RhCu in Pmma was studied in PBE, where its Poisson's ratio (Voigt–Reuss–Hill average) equals 0.353, its polycrystalline longitudinal sound velocity equals 4.977 km/s, its v$_t$ (polycrystal) equals 2.372 km/s and its θ$_D$ from elastic constants equals 335.4 K.

Hf$_3$NbC$_4$ in Pm$\bar{3}$m was studied in PBEsol, where its Poisson's ratio (Voigt–Reuss–Hill average) equals 0.203, its polycrystalline longitudinal sound velocity equals 6.770 km/s, its v$_t$ (polycrystal) equals 4.133 km/s and its θ$_D$ from elastic constants equals 595.7 K.

Au$_3$Sn in Pm$\bar{3}$m was studied in LDA, where its Poisson's ratio (Voigt–Reuss–Hill average) equals 0.449, its polycrystalline longitudinal sound velocity equals 3.228 km/s, its v$_t$ (polycrystal) equals 0.981 km/s and its θ$_D$ from elastic constants equals 126.6 K.

half-Heusler LiAlGe was studied in LDA, where its Poisson's ratio (Voigt–Reuss–Hill average) equals 0.167, its polycrystalline longitudinal sound velocity equals 6.312 km/s, its v$_t$ (polycrystal) equals 3.990 km/s and its θ$_D$ from elastic constants equals 505.4 K.

antifluorite magnesium plumbide (cell parameters taken from Mg$_2$Sn) was studied in r2SCAN, where its Poisson's ratio (Voigt–Reuss–Hill average) equals 0.222, its polycrystalline longitudinal sound velocity equals 4.105 km/s, its v$_t$ (polycrystal) equals 2.455 km/s and its θ$_D$ from elastic constants equals 273.6 K. In the lab, unstrained Mg2Pb (Fm-3m) shows a Poisson's ratio of 0.21 and a Debye temperature of 274 K.

Within PBE, ordered BaZr$_{0.5}$Ti$_{0.5}$O$_3$ in Fm$\bar{3}$m is found to have a Poisson's ratio (Voigt–Reuss–Hill average) of 0.243, a polycrystalline longitudinal sound velocity of 6.880 km/s, a v$_t$ (polycrystal) of 4.010 km/s and a θ$_D$ from elastic constants of 549.6 K.

Within PBEsol, gray tin (tin) is found to have a Poisson's ratio (Voigt–Reuss–Hill average) of 0.279, a theoretical Vickers hardness (H$_v$, empirical model) of 3.324 GPa, a polycrystalline longitudinal sound velocity of 3.557 km/s, a v$_t$ (polycrystal) of 1.968 km/s and a θ$_D$ from elastic constants of 200.2 K. As measured, it has a Debye temperature of 210 K (gray, calorimetric, low-temperature limit). As measured, Sn (I41/amd) has a Poisson's ratio of 0.33 (293 K, annealed), a Vickers hardness of 0.0647 GPa (polycrystal, load 0.49 N, 298 K, Vickers microhardness) and a transverse speed of sound of 1670 m/s (298 K, rolled). As measured, Sn (phase not stated) has a longitudinal speed of sound of 3.32 km/s (plate (bulk) velocity).

Ni$_4$TiAl$_3$ in Im$\bar{3}$m was studied in PBEsol, where its Poisson's ratio (Voigt–Reuss–Hill average) equals 0.305, its polycrystalline longitudinal sound velocity equals 6.692 km/s, its v$_t$ (polycrystal) equals 3.546 km/s and its θ$_D$ from elastic constants equals 513.9 K.

Within PBE, Li3As in Fm-3m is found to have a Poisson's ratio (Voigt–Reuss–Hill average) of 0.176, a polycrystalline longitudinal sound velocity of 5.460 km/s, a v$_t$ (polycrystal) of 3.425 km/s and a θ$_D$ from elastic constants of 461.4 K.

rock-salt magnesium sulfide in Fm$\bar{3}$m was studied in PBEsol, where its Poisson's ratio (Voigt–Reuss–Hill average) equals 0.216, its polycrystalline longitudinal sound velocity equals 7.519 km/s, its v$_t$ (polycrystal) equals 4.525 km/s and its θ$_D$ from elastic constants equals 575.0 K.

Within PBE, L12 LuAl$_3$ (cell parameters taken from LuGa$_3$) is found to have a Poisson's ratio (Voigt–Reuss–Hill average) of 0.191, a polycrystalline longitudinal sound velocity of 5.234 km/s, a v$_t$ (polycrystal) of 3.234 km/s and a θ$_D$ from elastic constants of 399.6 K.

BiGaO3 in Pm-3m was studied in PBEsol, where its Poisson's ratio (Voigt–Reuss–Hill average) equals 0.281, its polycrystalline longitudinal sound velocity equals 5.811 km/s, its v$_t$ (polycrystal) equals 3.205 km/s and its θ$_D$ from elastic constants equals 471.9 K.